First-principles data

tetragonal MgF$_{2}$ | PBE | cell volume per atom: 11.4 Å^3/atom [observed: volume = 10.88 Å³/atom (diffraction)]